Computed values

HSE06+D3 run on NaCl-type KBr finished: Γ-point TO mode frequency = 127 cm^-1; vs measured: zone-centre TO phonon 116 cm⁻¹ (single crystal)
r2SCANh run on Al2 O4 Sr1 (space group P2₁, No. 4) finished: calculated direct band gap = 5.88 eV; vs measured: band gap 6.5 eV
PBE run on Ba3 Bi2 O9 Te1 (space group P3̄c1, No. 165) finished: enthalpy of formation = -1.9 eV per atom
optB86b-vdW run on Co3 O4 (space group Fd3̄m, No. 227) (remark: without LO-TO splitting) finished: highest Γ-point phonon frequency = 632 cm^-1; vs measured: highest zone-centre phonon 689.6 cm⁻¹ (polycrystal, 295 K, Raman)